Cu3Au-type TiIr3, Cd incorporated on the Ir sublattice (Cd_Ir), site fraction 1/24 / DFT (r2SCAN) / lattice constant a: 3.863 Å / mean distance from the doped site to its 12 nearest neighbours: 2.785 Å / change in volume per atom: 0.953 %
BaHOBr (Pnma) / DFT (r2SCAN) / lattice constant a: 7.606 Å / lattice constant b: 4.392 Å / lattice constant c: 10.51 Å / density: 4.433 g/cm³ / mean distance to the nearest neighbour: 1.867 Å / shortest distance between two atoms: 0.963 Å [experiment: a = 7.596, b = 4.388, c = 10.302 Å (295 K, neutron powder diffraction, on the paper's own axes)]
sodium tantalum nitride (NaTaN2) (No. 122) / DFT (PBEsol) / lattice constant a: 5.326 Å / lattice constant c: 8.789 Å / density: 6.181 g/cm³ / mean distance to the nearest neighbour: 2.074 Å / mean distance from Na to its 4 nearest neighbours: 2.481 Å
MgZr4Cu intermetallic (No. 123), Ca incorporated on the Mg sublattice (Ca_Mg), site fraction 1/4 / DFT (r2SCAN) / lattice constant a: 3.172 Å / lattice constant c: 13.11 Å / mean distance from the doped site to its 12 nearest neighbours: 3.373 Å / change in volume per atom: 3.246 %
niobium tungsten silicide (NbW3Si8) (No. 123) / DFT (r2SCAN) / lattice constant a: 3.222 Å / lattice constant c: 15.82 Å
SrMg2Pd intermetallic (No. 63) / DFT (r2SCAN) (remark: doubtful: the k-mesh, or the interpolation on it, may be too coarse) / lattice constant a: 4.360 Å / lattice constant b: 11.37 Å / lattice constant c: 8.192 Å [experiment: a = 4.364 Å (single crystal, single-crystal X-ray diffraction, on the paper's own axes)]
LaAl4 intermetallic (No. 71) / DFT (PBEsol) / lattice constant a: 4.298 Å / lattice constant b: 4.301 Å / lattice constant c: 11.23 Å
ScAg5 (P4/mmm), Cd substituting for Ag (next to 10 Ag), 1 in 20 / DFT (r2SCAN) / lattice constant a: 3.451 Å / lattice constant c: 9.178 Å / mean distance from the doped site to its 10 nearest neighbours: 2.908 Å / change in volume per atom: 0.569 %
Pb6 Se1 Te5 (No. 47) / DFT (r2SCAN) / lattice constant a: 4.572 Å / lattice constant b: 6.498 Å / lattice constant c: 13.73 Å
Cl2 Mg2 Te1 (No. 166) / r2SCAN+D3(BJ) / lattice constant a: 3.913 Å / lattice constant c: 27.15 Å
manganese tin oxide (Mn4SnO8) (No. 12) / DFT (r2SCAN) (remark: not the ground state) / lattice constant a: 10.13 Å / lattice constant b: 5.632 Å / lattice constant c: 5.523 Å
C1 N4 Zr5 (No. 71) / DFT (r2SCAN) / lattice constant a: 3.262 Å / lattice constant b: 4.609 Å / lattice constant c: 16.31 Å
ErAuCu4 intermetallic (No. 216), Lu incorporated on the Er sublattice (Lu_Er), site fraction 1/4 / DFT (PBEsol) / lattice constant a: 6.992 Å / mean distance from the doped site to its 16 nearest neighbours: 2.919 Å / change in volume per atom: -0.485 %
As1 Cu2 K4 Sb1 (No. 38) / DFT (r2SCAN) / lattice constant a: 6.139 Å / lattice constant b: 10.31 Å / lattice constant c: 7.639 Å
Fe3PtNi3 intermetallic (No. 107), Mn incorporated on the Ni sublattice (Mn_Ni) (next to 8 Fe and 4 Ni), site fraction 1/15 / DFT (PBEsol) (remark: doubtful) / lattice constant a: 2.550 Å / lattice constant c: 24.85 Å / mean distance from the doped site to its 12 nearest neighbours: 2.508 Å / change in volume per atom: -0.197 %
yttrium scandium oxide (Y3ScO) (No. 166), Cl incorporated on the O sublattice (Cl_O), site fraction 1/7 / DFT (r2SCAN) / lattice constant a: 6.971 Å / lattice constant c: 8.544 Å / mean distance from the doped site to its 6 nearest neighbours: 2.684 Å / change in volume per atom: 3.389 %
RuAl6 (Cmcm), Pb substituting for Al (site 3 of 3), 1 in 24 / DFT (r2SCAN) / lattice constant a: 7.508 Å / lattice constant b: 6.620 Å / lattice constant c: 8.982 Å / mean distance from the doped site to its 11 nearest neighbours: 2.974 Å / change in volume per atom: 2.727 %
BaSnO3 (barium tin oxide) (No. 123), In incorporated on the Sn sublattice (In_Sn), doped with 16.7% indium and biaxially strained by -3% in the (001) plane / DFT (PBEsol) / lattice constant a: 4.001 Å / lattice constant c: 4.254 Å / mean distance from the doped site to its 6 nearest neighbours: 2.100 Å / change in volume per atom: 1.130 %
BaCoO2 (P3121) / DFT (r2SCAN) / lattice constant a: 5.854 Å / lattice constant c: 6.748 Å [experiment: a = 5.85, c = 6.73 Å (diffraction)]
zirconium titanium niobium nitride (Zr4Ti2NbN7) (No. 166) / DFT (r2SCAN) / lattice constant a: 3.158 Å / lattice constant c: 54.14 Å
silver cadmium tin telluride (Ag2CdSnTe4) (No. 121), Sb incorporated on the Te sublattice (Sb_Te), site fraction 1/16 / DFT (r2SCAN) / lattice constant a: 6.454 Å / lattice constant c: 13.02 Å / mean distance from the doped site to its 4 nearest neighbours: 2.767 Å / change in volume per atom: -0.376 %
C1 N3 Zr4 (No. 2) / DFT (r2SCAN) / lattice constant a: 3.266 Å / lattice constant b: 7.299 Å / lattice constant c: 8.642 Å
rubidium silver chloride (RbAg2Cl3) (No. 71) / hybrid DFT (HSE06) / lattice constant a: 4.302 Å / lattice constant b: 5.647 Å / lattice constant c: 13.72 Å / density: 4.060 g/cm³ / mean distance to the nearest neighbour: 2.761 Å / shortest distance between two atoms: 2.595 Å
Sc3Fe2Co7 intermetallic (No. 166), Cu incorporated on the Fe sublattice (Cu_Fe), site fraction 1/6 / DFT (PBEsol) / lattice constant a: 4.783 Å / lattice constant c: 23.30 Å / mean distance from the doped site to its 6 nearest neighbours: 2.399 Å / change in volume per atom: 0.146 %
calcium zinc phosphide (Ca2Zn2P3) (No. 2), Se incorporated on the P sublattice (Se_P) (next to 3 Ca and 4 Zn), site fraction 1/12 / DFT (r2SCAN) / lattice constant a: 4.069 Å / lattice constant b: 7.837 Å / lattice constant c: 9.413 Å / mean distance from the doped site to its 7 nearest neighbours: 2.782 Å / change in volume per atom: 1.384 %
SrMgPd2Ga intermetallic (No. 119) / DFT (r2SCAN) / lattice constant a: 4.257 Å / lattice constant c: 11.51 Å / density: 6.279 g/cm³ / mean distance to the nearest neighbour: 2.747 Å / shortest distance between two atoms: 2.606 Å
Ir2CuZn5 intermetallic (No. 139) / DFT (r2SCAN) / lattice constant a: 5.344 Å / lattice constant c: 7.446 Å
CsIn3 intermetallic (No. 22), Pb incorporated on the In sublattice (Pb_In) (6-fold site), site fraction 1/18 / DFT (r2SCAN) / lattice constant a: 10.20 Å / lattice constant b: 10.17 Å / lattice constant c: 16.90 Å / mean distance from the doped site to its 6 nearest neighbours: 3.177 Å / change in volume per atom: 2.071 %
vanadium silver telluride (V4AgTe8) (No. 216) / DFT (r2SCAN) / lattice constant a: 11.15 Å / density: 6.392 g/cm³ / mean distance to the nearest neighbour: 2.686 Å / shortest distance between two atoms: 2.677 Å
barium nickel oxide (Ba6Ni5O15) (No. 155), Y incorporated on the Ba sublattice (Y_Ba) (8-fold site), site fraction 1/6 / DFT (r2SCAN) / lattice constant a: 9.766 Å / lattice constant c: 12.77 Å / mean distance from the doped site to its 8 nearest neighbours: 2.490 Å / change in volume per atom: -3.408 %
TiFe6Sn6 intermetallic (No. 191), Sb incorporated on the Sn sublattice (Sb_Sn) (site 1 of 3), site fraction 1/18 / DFT (r2SCAN) (remark: not the ground state) / lattice constant a: 5.324 Å / lattice constant c: 8.934 Å / mean distance from the doped site to its 6 nearest neighbours: 2.681 Å / change in volume per atom: 0.179 %
Cd2 Mg2 Se1 Te3 (No. 25), Sb incorporated on the Te sublattice (Sb_Te) (site 1 of 2), site fraction 1/12 / DFT (r2SCAN) / lattice constant a: 4.507 Å / lattice constant b: 9.018 Å / lattice constant c: 6.415 Å / mean distance from the doped site to its 4 nearest neighbours: 2.770 Å / change in volume per atom: 0.017 %